Sr8Si3GeO16 [No. 1] was studied in sX-LDA, where its computed electronic band gap equals 5.7 eV.
Within HSE06, Ca3Pd2Ag [P4/mmm] is found to have a computed electronic band gap of 0.0 eV.
The (010) facet of YS2 [No. 12] (4.3 Å film) was studied in HSE06, where its computed electronic band gap equals 3.1 eV.
Within HSE12s, HfPd2Ag [No. 123] is found to have a computed electronic band gap of 0.0 eV.
KIrSe2 [No. 166] was studied in LDA, where its computed electronic band gap equals 0.8 eV.
Within HSE06, the (001) surface of LaTiO3 [C2/m] (17.5 Å film) (remark: doubtful: the gap is so narrow that the bands may be crossed or inverted) is found to have a computed electronic band gap of 0.1 eV. Measurements on bulk LaTiO3 (Pnma) find a band gap of 0.2 eV (300 K, optical conductivity).
The (100) facet of Al5P2Sb3 [No. 119] (6.2 Å film) was studied in HSE06, where its computed electronic band gap equals 0.3 eV.
The (010) facet of AgCu2AuSn2 [No. 63] (18.9 Å film) was studied in PBEsol, where its computed electronic band gap equals 0.0 eV.
Within HISS, the (001) facet of Ti2BN [No. 63] (4.5 Å film) is found to have a computed electronic band gap of 0.0 eV.
alpha-CsReO4 was studied in r2SCAN+rVV10, where its computed electronic band gap equals 4.6 eV.
Within PBEsol+DMFT, the (010) facet of VNiGe [No. 62] (3.6 Å film) is found to have a computed electronic band gap of 0.0 eV.
The (001) surface of CsAgS3 [C2/c] (10.3 Å film) was studied in SCAN+rVV10, where its computed electronic band gap equals 1.9 eV.
Within r2SCAN+D3(BJ)-ATM, Hf4AuSiC2 [No. 38] is found to have a computed electronic band gap of 0.0 eV.
The (001) facet of Zn2ZrGe2 [No. 63] (5.7 Å film) was studied in HSE06, where its computed electronic band gap equals 0.0 eV.
The (10-10) facet of La3Pd2NiSn3 [No. 189] (6.6 Å film) was studied in HSE12s, where its computed electronic band gap equals 0.0 eV.
Within PBEsol, the (110) surface of Ti3NSe [Cmcm] (12.2 Å film) is found to have a computed electronic band gap of 0.0 eV.
Within PBEsol, the (101) facet of Y5RhPd4 [No. 123] (13.5 Å film) is found to have a computed electronic band gap of 0.0 eV.
Within PBEsol, a (11-20) thin film of Ho2CF2 (about 7 Å thick) (remark: doubtful: the gap is so narrow that the bands may be crossed or inverted) is found to have a computed electronic band gap of 0.1 eV.
Ir3Pt [No. 139] was studied in r2SCAN+SOC, where its computed electronic band gap equals 0.0 eV.
The (11-20) facet of RuCo3 [No. 187] (6.4 Å film) was studied in PBEsol+DMFT, where its computed electronic band gap equals 0.0 eV.
The (010) surface of Mn2PAs [Pmn21] (10.6 Å film) was studied in HSE06, where its computed electronic band gap equals 0.0 eV.
Within HSE12, the (010) surface of KCN [Cc] (10.9 Å film) is found to have a computed electronic band gap of 6.8 eV.
The (010) surface of La2NiSn4 [Amm2] (4.5 Å film) was studied in HSE06, where its computed electronic band gap equals 0.0 eV.
The (110) facet of LiMgPtSb [No. 216] (6.9 Å film) was studied in HSE06, where its computed electronic band gap equals 0.0 eV.
Within HSE06, Sc3Ru2Ga [No. 123] is found to have a computed electronic band gap of 0.0 eV.
MgYPt2 [No. 123] was studied in HSE06, where its computed electronic band gap equals 0.0 eV.
Within r2SCAN+SOC, the (100) facet of Y3PSb2 [No. 139] (8.4 Å film) is found to have a computed electronic band gap of 0.0 eV.
The (101) facet of Zr3Ir [No. 121] (12.5 Å film) was studied in LDA, where its computed electronic band gap equals 0.0 eV. In the lab, bulk Zr3Ir (I-42m) shows a band gap of 0 eV (a metal, no gap).
Within HSE06+D3(BJ), W2ReS3Se3 [No. 8] is found to have a computed electronic band gap of 0.0 eV.
Within PBEsol, a (001) thin film of InI2 (about 11 Å thick) is found to have a computed electronic band gap of 1.7 eV.
Within HSE06, ZrMoO4 [I41/amd] is found to have a computed electronic band gap of 2.9 eV.
The (100) facet of LuAu4 [No. 87] (9.9 Å film) was studied in r²SCAN, where its computed electronic band gap equals 0.0 eV.